Formula; Space group; observed; Theory; Remark; B/G ratio; Longitudinal sound velocity vL [km s⁻¹]; Shear sound velocity [km s⁻¹]; Average elastic wave velocity vm [km s⁻¹]; Debye temp. [K]; Amorphous limit of the lattice thermal conductivity [W/(m·K)]
YIr3Si2; P6/mmm; -; r2SCAN; metallic, and in good metals electrons carry most of the heat; 1.77; 5.64; 3.20; 3.56; 419; 1.0
Sr2IrPd3Ge4; P-4m2; -; r2SCAN; metallic, and in good metals electrons carry most of the heat; 2.93; 4.13; 2.00; 2.25; 249; 0.63
Mg5In5Sn2; C2/m; -; r2SCAN; metallic, and in good metals electrons carry most of the heat; 3.33; 3.48; 1.61; 1.82; 188; 0.45
BaZrO3; R-3c; BaZrO3 (Pm-3m): Debye temperature 544 K (from elastic constants, ultrasonic pulse echo); r2SCAN; -; 1.65; 6.74; 3.91; 4.33; 525; 1.3
Ta4Nb5Rh; P4/mmm; -; r2SCAN; metallic, and in good metals electrons carry most of the heat; 4.22; 4.63; 1.96; 2.22; 254; 0.70
Yb2Si2O7; C2/m; -; r2SCAN; -; 2.34; 6.32; 3.30; 3.69; 472; 1.3
PbEr2S4; Pnma; -; r2SCAN; -; 1.95; 3.90; 2.15; 2.40; 247; 0.55
Sr3CaCoO6; R-3c; -; r²SCAN+U; -; 1.68; 6.34; 3.65; 4.05; 505; 1.3
Ni2Fe3Sb(PO4)6; R3; -; r²SCAN+U; -; 2.37; 7.77; 4.03; 4.52; 586; 1.7
BaAu3Ga2; Cmcm; -; r2SCAN; metallic, and in good metals electrons carry most of the heat; 3.45; 3.04; 1.39; 1.57; 166; 0.41
CaCuIn; P-62m; -; r2SCAN; metallic, and in good metals electrons carry most of the heat; 1.97; 4.13; 2.27; 2.53; 269; 0.61
Zr4NbFe5; P4/mmm; -; r2SCAN; metallic, and in good metals electrons carry most of the heat; 2.56; 5.27; 2.67; 2.99; 355; 0.94